First-principles data

tetragonal Al<sub>2</sub>RuNb (1 0 0) in #119, t<sub>film</sub> = 5.9 Å by PET-OMAD-S (machine-learned potential) => surface energy per unit area 2.02 J m⁻²
hexagonal Pb<sub>2</sub>Au<sub>3</sub>CuZr<sub>3</sub> in #189 by optB88-vdW (remark: doubtful: the cell and its end members may not have kept one structure) => ΔE<sub>mix</sub> vs. P-62m Zr<sub>3</sub>Cu<sub>4</sub>Pb<sub>2</sub> and P-62m Zr<sub>3</sub>Au<sub>4</sub>Pb<sub>2</sub> 23.05 meV per atom
rhombohedral nickel monoaluminide (NiAl) in #166 by DFT (PBEsol) => cell length a 4.049 Å, unit cell dimension c 4.955 Å, density 6.067 g/cm3, mean nearest-neighbour distance 2.478 Å, avg. distance from Ni to its 8 NNs 2.479 Å; vs experimental value: NiAl (Pm-3m): density 5850 kg/m³
RuAl, (110) surface slab, approximately 8 Å thick, with Ga on the outermost Al sites by DFT (PBEsol) => E<sub>vac</sub> − E<sub>F</sub> 4.73 eV
trigonal Mo<sub>4</sub>S<sub>3</sub>Se<sub>5</sub> in #156, neutral V<sub>S</sub> (site 3 of 3), 36-atom supercell, elemental reference states by rev-vdW-DF2 => E<sub>f</sub> 3.42 eV
WS2 in P63/mmc, sheet, 2 layers by HSE06 hybrid DFT => ionization energy 5.69 eV; vs experimental value: WS2 (R3m): ionisation energy 5.74 eV (film, 1 layer)
rhombohedral BiSbTe<sub>3</sub> in #160, 2D slab, layer count 1 by PBE+D3(BJ) => mean nearest-neighbour distance 3.051 Å, geometric thickness (center to center of the outermost atoms) 7.493 Å, cell length a 4.294 Å
orthorhombic Ti<sub>3</sub>HfSi<sub>8</sub> in #21 by PET-OMat-S (machine-learned potential) => V/N 14.7 Å³ per atom
rhombohedral MoSiC<sub>2</sub> in #160, B<sub>C</sub> (3-fold site), 1 out of 14 by DFT (PBE) (remark: doubtful: the average over energy may be far from the value at the Fermi level itself, and can even change the other way) => D(E) averaged from about 0.4 eV below to about 0.4 eV above E<sub>F</sub> 0.468 states/eV per atom
MgGeN2 in R3m, (11-20) surface, 6.4 Å film by DFT (PBE) => conduction band minimum below the vacuum level 4.07 eV
monoclinic GeSi<sub>2</sub>N<sub>4</sub> in #11 by PBE+D3(BJ) (remark: doubtful: it includes the strain energy of another functional's geometry) => formation energy per atom -0.84 eV/atom
rhombohedral GaInSeTe in #160, 2D slab, N = 2 layers by PBE+D3 (remark: doubtful: the gap is so narrow that the bands may be inverted) => hole effective mass (harmonic mean over directions) 0.236 m0
rhombohedral Al<sub>2</sub>Ru<sub>4</sub>NbTi (11-20) in #166, t<sub>film</sub> = 4.3 Å by DFT (PBEsol) => mean nearest-neighbour distance 2.490 Å, vertical distance between the film's topmost and bottommost nuclei 2.255 Å, closest atom–atom distance 2.429 Å
monoclinic WMoSe<sub>4</sub> in #12, 2D slab, layer count 1 by HSE06@PBE => calculated band gap E<sub>g</sub> 2.05 eV; vs experimental value: Mo0.5W0.5Se2 (monolayer, P63/mmc): optical gap 1.65 eV (monolayer, 12 K, photoluminescence)
Ba2ZrTaO6 in Fm-3m by MACE-MPA-0 (machine-learned potential) => K<sub>0</sub> 147 GPa
Y2AlSnGe2, (100) film, about 10 Å thick (on the ordered crystal's own axes) by DFT-LDA => E<sub>vac</sub> − E<sub>F</sub> 3.42 eV